First-principles data

With SCAN, we obtain for orthorhombic Ca₂Ge a V/N of 28 Å3/atom. In the lab, Ca2Ge (P63mc) shows a volume of 31.39 Å³/atom (diffraction).

Calculations on AgI (F-43m) with revPBE (remark: of the electrons alone, at long wavelengths) yield a refractive index n of 2.19 and a birefringence magnitude of 0.000. In the lab, it shows a refractive index of 2.22 (sphalerite, at 589 nm). In the lab, AgI (iodyrite, P63mc) shows a size of the birefringence of 0.01 (single crystal, at 589 nm).

With hybrid DFT (HSE06), we obtain for Li2PbGeS4 (I-42m) a V/N of 21 Å3/atom.

With evGW0, we obtain for diamond (C) (structure from r2SCAN relaxation) a calculated smallest direct gap of 7.76 eV. Measurements on it find a smallest direct gap of 7.3 eV (ultraviolet reflectance with Kramers-Kronig analysis).

Calculations on SiB₆ (Pm-3m) with SCAN yield a calculated smallest direct gap of 0.80 eV. In experiments on SiB6 (Pnnm), the band gap is 0.5 eV (approximate).

With revPBE+D3, we obtain for fluorapatite (Ca₅(PO₄)₃F) a formation energy from the elements of -3.0 eV per atom. As measured, it has a formation enthalpy of -13744 kJ/mol for Ca10(PO4)6F2 (fluoroapatite, single crystal, 298 K).

Calculations on Th3P4-type La₃Te₄ with BLYP yield a formation energy from the elements of -1.6 eV per atom.

With vdW-DF3-opt2, we obtain for CoB (Pnma) a formation energy from the elements of -0.4 eV per atom.

With HSEsol, we obtain for Tl₂CdSnSe₄ (I-42m) a calculated bandgap of 1.0 eV. Experimentally, it has a band gap of 1.39 eV (optical).

Calculations on Cs₃Bi₂I₆Cl₃ (P-3m1) with PBE+D3 yield a unit-cell edge length a of 8.256 Å and a lattice parameter c of 9.989 Å. As measured, it has a = 8.244, c = 10.034 Å (trigonal layered <111> halide perovskite, 300 K, synchrotron powder XRD refinement).

Calculations on siderite (FeCO₃) (R-3c) with r2SCAN, under hydrostatic pressure yield a bulk modulus B_0 of 119 GPa. Experiment gives it a bulk modulus of 117 GPa (siderite, 300 K).

Calculations on PrPt (Pnma) with RPBE yield a formation energy from the elements of -1.1 eV per atom. Experimentally, PrPt (Cmcm) has a formation enthalpy of -206.9 kJ/mol, or -1.072 eV/atom (298 K, high temperature calorimetry).

With DD-r2SCANH, we obtain for zinc-blende BP (structure from r2SCAN relaxation) a calculated bandgap of 2.0 eV. Experimentally, it has a band gap of 2.0 eV (zinc blende).

With PBE0, we obtain for wurtzite InN a calculated bandgap of 1.3 eV. Measurements on it find a band gap of 0.7 eV (photoluminescence).

With BLYP, we obtain for Tl₃PS₄ (Pnma) (remark: it relaxed far from the starting structure) a V/N of 35 Å3/atom. When it is measured, the volume is 26.53 Å³/atom (diffraction).

Calculations on Ce3Al (P63/mmc) with HSE06+D3 yield a μ_spin(Ce) of 1.18 μ_B.

With DFT (LDA), we obtain for CsCl-type GdRh a compressional wave velocity v_p of 3.83 km/s, a transverse sound velocity of 1.58 km/s and a Debye temperature (Θ_D) of 199 K. In experiments on it, the Debye temperature is 198 K (CsCl type, polycrystal, calorimetric, heat pulse calorimetry).

With optB88-vdW, we obtain for olivine-type LiNiPO₄ (remark: without LO-TO splitting) a highest-frequency Γ mode without LO–TO splitting of 1071 cm-1.

With vdW-DF3-opt2, we obtain for rock-salt YbP an elastic stiffness c33 of 183 GPa, an elastic stiffness c44 of 25.5 GPa and an elastic stiffness c66 of 25.5 GPa. Measurements on it find a C44 of 62 GPa (NaCl structure, single crystal, Brillouin scattering).

With revPBE+D3, we obtain for ScF₃ (Pm-3m) an elastic stiffness c33 of 230 GPa, an elastic stiffness c44 of 18.0 GPa and an elastic stiffness c66 of 18.0 GPa.

With hybrid DFT (HSE06), we obtain for CaAlSiN₃ (Cc) a calculated bandgap of 4.7 eV. In experiments on CaAlSiN3 (Cmc21), the optical gap is 5.3 eV (powder, absorption edge, approximate, diffuse reflection).

With vdW-DF2, we obtain for LuCo₃B₂ (P6/mmm) a μ_spin(Co) of 0.00 μ_B.

Calculations on Li₂O (Fm-3m) (structure from r2SCAN relaxation) with AFQMC yield a cohesive energy E_coh of 4.02 eV per atom. Experimentally, Li2O (Fm-3m) has a cohesive energy of 3.99 eV per atom (atomization enthalpy at 298 K, from measured heats, thermochemical cycle).

With AM05, we obtain for Eu₃In₂P₄ (Pnnm) a formation energy from the elements of -0.9 eV per atom.

With r2SCANh, we obtain for α-P₄S₃ a calculated bandgap of 3.5 eV.

Calculations on perovskite LaScO₃ with r2SCANh yield a calculated bandgap of 5.5 eV. Experiment gives it a band gap of 6.0 eV (onset of optical conductivity).

With r2SCAN0, we obtain for Mn3O4 (I41/amd) (remark: without LO-TO splitting) a highest-frequency Γ mode without LO–TO splitting of 698 cm-1. Experiment gives it a highest zone-centre phonon of 660 cm⁻¹ (tetragonal spinel, single crystal, 300 K, Raman scattering).

Calculations on B2 TiNi (Pm-3m) with vdW-DF-cx yield a V/N of 13 Å3/atom. Experiment gives TiNi (P21/m) a volume of 13.70 Å³/atom (diffraction).

With DFT-PBEsol, we obtain for m-HfO₂ a V/N of 11 Å3/atom. Experimentally, HfO2 (P21/c) has a volume of 11.53 Å³/atom (diffraction).

With BLYP, we obtain for CrOCl (Pmmn) (remark: it relaxed far from the starting structure) a unit-cell edge length a of 3.252 Å, a cell parameter along the b axis of 3.919 Å and a lattice parameter c of 13.668 Å. Experimentally, CrOCl (Pmmn) has a = 3.179 Å (on the paper's own axes).

With BEEF-vdW, with its ensemble's spread, we obtain for orthorhombic PtSi a formation energy from the elements of -0.6 eV per atom. As measured, PtSi (Pnma) has a formation enthalpy of -120 kJ/mol (298.15 K).

With HSEsol, we obtain for α-KHF₂ (I4/mcm) (remark: the highest of several in any direction) a Γ-point LO phonon wavenumber of 1819 cm-1.